- ZnPd2Ba2 (No. 166): r2SCAN+rVV10 minimum Pd–Zn interatomic distance 2.62 Å, minimum Ba–Pd interatomic distance 3.19 Å
- cubic antiperovskite Ni3MgC, (110) slab, terminated by half a layer of Ni over MgNiC: DFT (r2SCAN) surface energy per unit area 2.08 J/m²
- CuP15 (No. 2), (-111) slab, terminated by P over P, CuP, P, P and 6 P: r2SCAN+rVV10 calculated surface band gap 1.29 eV
- O3-NaRhO2 (R-3m), interstitial H: hybrid DFT (HSE06) (+1/0) CTL above the VBM 1.82 eV, (+1/0) CTL below the CBM 1.39 eV, (0/-1) CTL above the VBM 2.56 eV, (0/-1) CTL below the CBM 0.66 eV
- Hf4CN3 (No. 221): DFT (r2SCAN) DOS(EF) (with SOC) 0.26 per eV per atom, cohesive energy including spin-orbit coupling 7.48 eV atom⁻¹
- Ge0.25Ru0.75O2 (No. 136), random alloy: DFT (r2SCAN) ΔE_mix 19.5 meV per atom, regular-solution coefficient of the mixing energy 0.311 eV per shared site, crystallographic density Dx 6.79 g/cm³, unit-cell volume increase over the Vegard value 0.8 %
- Zn5PdY6 (No. 71), (001) slab, terminated by Y2Zn2 over Y2PdZn: DFT (r2SCAN) average surface stress (fxx + fyy)/2 (positive in tension) 1.2 N/m
- defect chalcopyrite zinc gallium telluride (No. 82), tellurium-site fluorine (F_Te): r2SCAN+rVV10 with HSE06 band edges (remark: further charges may be stable) (+1/-1) CTL above the VBM 0.90 eV, (+1/-1) CTL below the CBM 0.90 eV
- MgZnSe2 (P-4m2), interstitial Mg, in the growth that favours it most: r2SCAN+rVV10 with HSE06 band edges (remark: further charges may be stable) formation energy in the +2 charge state with the Fermi level at the valence band maximum -1.65 eV, formation energy in the +1 charge state with the Fermi level at the valence band maximum 0.72 eV, formation energy in the 0 charge state with the Fermi level at the valence band maximum 2.70 eV
- D022 Pd3Nb, (112) slab, terminated by Pd3Nb over Pd3Nb: DFT (r2SCAN) surface energy per unit area 1.94 J/m²
- ordered TiRhSb0.5As0.5 (No. 6), arsenic-site germanium (Ge_As), Wyckoff site 1a, (x, y, z) = (0.25, 0, 0.24), atomic chemical potentials minimizing the defect formation energy: r2SCAN with HSE06 band edges formation energy in the 0 charge state with the Fermi level at the valence band maximum 0.49 eV, formation energy in the -1 charge state with the Fermi level at the valence band maximum 0.50 eV
- CdCsAsSe3 (No. 14), cadmium-site vacancy (V_Cd), at the allowed chemical potentials that minimize its formation energy: r2SCAN+rVV10 with HSE06 band edges formation energy in the +2 charge state with the Fermi level at the valence band maximum -0.02 eV, formation energy in the +1 charge state with the Fermi level at the valence band maximum 0.91 eV, formation energy in the 0 charge state with the Fermi level at the valence band maximum 0.91 eV, formation energy in the -1 charge state with the Fermi level at the valence band maximum 2.57 eV, formation energy in the -2 charge state with the Fermi level at the valence band maximum 3.60 eV
- GaN (gallium mononitride), defect pair of a nitrogen-site vacancy and gallium-site lithium (V_N–Li_Ga): hybrid DFT (HSE06) (remark: shallow levels aren't counted) maximum stable charge 1 e, q_min (most negative stable charge) -1 e
- Mn3Cl7F (No. 8): r2SCAN+U+rVV10 local magnetic moment on F 0.11 μ_B
- Ru2BaO6 (No. 162), (0001) slab, terminated by half a layer of Ba over 3 O: DFT (r2SCAN) surface energy per unit area 0.79 J/m²
- Ta4MoC4 (I4/m), (110) surface, ending in half a plane of Mo over TaC: DFT (r2SCAN) average surface stress (fxx + fyy)/2 (positive in tension) 1.9 N/m
- Ca(OH)Cl (calcium hydroxide chloride) (No. 186), interstitial calcium (Ca_i), at the allowed chemical potentials that minimize its formation energy: r2SCAN with HSE06 band edges (remark: further charges may be stable) formation energy in the +2 charge state with the Fermi level at the valence band maximum -4.62 eV, formation energy in the 0 charge state with the Fermi level at the valence band maximum 4.17 eV
- ZnAl2Se4 (zinc aluminum selenide) (No. 82), (110) slab, terminated by half a layer of AlSe2 over ZnAlSe2: DFT (r2SCAN) change in distance of the outermost Se atoms from the slab midplane on relaxation -0.01 Å, change in distance of the outermost Al atoms from the slab midplane on relaxation -0.46 Å
- Ti4P3 (No. 220), (100) slab, terminated by half a layer of P over 2 Ti: DFT (r2SCAN) average surface stress (fxx + fyy)/2 (positive in tension) 1.8 N/m
- CoBr2 (cobaltous bromide) (No. 164), (10-11) slab, terminated by half a layer of Co over Br: r2SCAN+U+rVV10 change in distance of the outermost Co atoms from the slab midplane on relaxation -2.05 Å
- β-trisilicon tetranitride (No. 176), defect pair of silicon-site carbon and silicon-site boron (C_Si–B_Si): hybrid DFT (HSE06) binding energy Eb (EF at the VBM, positive means attraction) 0.70 eV, binding energy Eb (EF at midgap, positive means attraction) -0.06 eV, binding energy Eb (neutral defects, positive means attraction) 0.55 eV
- 15R-SiC (R3m): DFT (r2SCAN) average volume per atom 10.3 Å³/atom; vs experiment: SiC (P3m1): volume = 10.34 Å³/atom (diffraction)
- FeSi-type cobalt monosilicide, interstitial cobalt diffusion, path: the easiest: r2SCAN on a learned potential's paths migration energy barrier 1.29 eV
- Sb2AsS2 (No. 12), (100) slab, terminated by Sb over S and AsS, from the bulk band edges: hybrid DFT (HSE06) ionisation energy 4.18 eV
- K2FeP2O7 (P-421m), (001) surface, ending in 2 K over 2 O, from the bulk band edges: hybrid DFT (HSE06) electron affinity -1.38 eV
- anatase (titanium(IV) oxide), defect pair of titanium-site yttrium and oxygen-site nitrogen (Y_Ti–N_O): hybrid DFT (HSE06) binding energy Eb (N_O (q = +2) + Y_Ti (q = -1) ⇌ (N_O-Y_Ti) (q = +1), positive means attraction) 0.67 eV, binding energy Eb (N_O (q = -1) + Y_Ti (q = -1) ⇌ (N_O-Y_Ti) (q = -2), positive means attraction) -0.43 eV
- EuZnSi (P63/mmc), (0001) surface, ending in half a plane of Eu over ZnSi: DFT (r2SCAN) local magnetic moment of the topmost Eu atoms 6.90 μ_B
- RuTiGe (No. 46), (110) slab, terminated by RuGe over Ge: DFT (r2SCAN) vacuum work function 4.41 eV
- InP (indium monophosphide), interstitial boron diffusion, q=+3: CCSD(T) embedded in RPA+ (remark: The lowest form's or the saddle's largest moves, in the smaller cell and then in HSE06, add up to over 0.8 Å, so HSE06's value is less sure) 3D migration barrier 1.19 eV
- TaLiO2 (No. 194), (10-12) slab, terminated by O over Ta: DFT (r2SCAN) surface energy per unit area 2.09 J/m²
- HfO2 (hafnium(IV) oxide) (No. 29), defect pair of interstitial oxygen and hafnium-site titanium (O_i–Ti_Hf): hybrid DFT (HSE06) (remark: Ti_Hf–O_i(-6) may not be converged) total magnetisation (charge state -6) 2 μ_B
- BaVO6P (No. 14), (001) slab, terminated by O over BaV: DFT (r2SCAN) occupied surface-state energy referenced to the valence band top 0.12 eV, average surface stress (fxx + fyy)/2 (positive in tension) 0.7 N/m